{"formula": "orthorhombic tridymite (SiO2)", "sg": "C2221", "case": "uniaxial strain ε = +4.5% along [010]", "xc": "HSE06@PBE", "calculated direct band gap [eV]": 7.332, "observed": "unstrained SiO2 (P42/mnm): optical gap 8.75 eV (single crystal, 290 K, optical absorption threshold)"}
{"formula": "HfZrTi2O8", "sg": "Pm", "case": "+1.5% uniaxial strain along [010]", "xc": "HSE06+D3(BJ)", "calculated direct band gap [eV]": 4.552}